Computed values

At the PET-OMat-S (machine-learned potential) level, La2ScInO6 [P4/mmm] shows a mean atomic volume of 14.0 Å³ per atom.
At the PBE level, ordered Ba₀.₅Sr₀.₅TiO₃ [Cm] ((001) plane strained biaxially by -3%) shows a mean atomic volume of 13.0 Å³ per atom.
According to PBEsol, Ga₄Al₂Sb₂PN₃ [Pm] has a mean atomic volume of 18.2 Å³ per atom.
At the MACE-MPA-0 (machine-learned potential) level, Ag₅In₃Sb₄ [Pmm2] ((001) plane strained biaxially by +1.6%) shows a mean atomic volume of 24.5 Å³ per atom.
According to rigid-ion Morse (force field), CaAl2TiO6 [R32] has a mean atomic volume of 10.0 Å³ per atom.
According to PET-MAD-S 1.6+D3(BJ) (machine-learned potential), β-BiI [C2/m] ((100) plane strained biaxially by +3.6%) has a mean atomic volume of 42.3 Å³ per atom. Experiment gives unstrained BiI (C2/m) a volume of 39.78 Å³/atom (diffraction).
According to PBEsol, NbMoN [P3m1] has a mean atomic volume of 12.8 Å³ per atom.
At the SevenNet-l3i5 (machine-learned potential) level, MnNi₃O₄ [P2/m] ((001) plane strained biaxially by +1%) shows a mean atomic volume of 10.0 Å³ per atom.
At the PBE level, ordered W₀.₇₅Mo₀.₂₅Se₃ [P4/mmm] shows a mean atomic volume of 30.3 Å³ per atom.
At the r2SCAN+rVV10 level, In2NP [P-4m2] shows a mean atomic volume of 20.1 Å³ per atom.
According to PBEsol, ordered Zr₀.₅Ti₀.₅N [P6̄m2] ((0001) plane strained biaxially by -0.75%) has a mean atomic volume of 10.5 Å³ per atom.
At the PET-OMat-S (machine-learned potential) level, Zr2Co2BiSb [R3m] shows a mean atomic volume of 19.5 Å³ per atom.
According to r2SCAN, Mg2PbSe2S [Cmc21] has a mean atomic volume of 28.5 Å³ per atom.
At the PET-OMat-S (machine-learned potential) level, ScPb2TaO6 [Amm2] (+2% biaxial strain in the (001) plane) shows a mean atomic volume of 14.6 Å³ per atom.
According to r2SCAN, ordered Ba₀.₅Sr₀.₅HfO₃ [P4/mmm] (P4/mmm ordering, 33% unlike pairs) has a mean atomic volume of 14.1 Å³ per atom.
At the LDA level, ordered Ba₀.₅Sr₀.₅ZrO₃ [Pmm2] (uniaxially strained by -1.2% along [001]) shows a mean atomic volume of 14.0 Å³ per atom.
At the LDA level, TaAl₅C₄Si₂ [P3̄m1] shows a mean atomic volume of 11.9 Å³ per atom.
At the r2SCAN+rVV10 level, ordered NbW₀.₅Mo₀.₅S₄ [Pmm2] ((010) plane strained biaxially by +2%) shows a mean atomic volume of 19.1 Å³ per atom.
According to PBE+D3(BJ), ordered In₀.₇₅Ga₀.₂₅Te₀.₅Se₀.₅ [P3m1] has a mean atomic volume of 30.7 Å³ per atom.
At the PBE level, AgInAu₂Sn [P3m1] (under 6 GPa pressure) shows a mean atomic volume of 21.0 Å³ per atom.
According to SevenNet-0 (machine-learned potential), ordered Rb₀.₅Na₀.₅HO [Pm] has a mean atomic volume of 17.2 Å³ per atom.
At the PET-MAD-S 1.6 (machine-learned potential) level, In4PAs2Sb [Pm] shows a mean atomic volume of 29.2 Å³ per atom.
According to PET-OMat-S (machine-learned potential), Zn2SSe [P3m1] (at 1 GPa) has a mean atomic volume of 21.6 Å³ per atom.
At the PET-MAD-S 1.6+D3(BJ) (machine-learned potential) level, ordered In₀.₆Al₀.₄Sb [I4̄m2] shows a mean atomic volume of 32.1 Å³ per atom.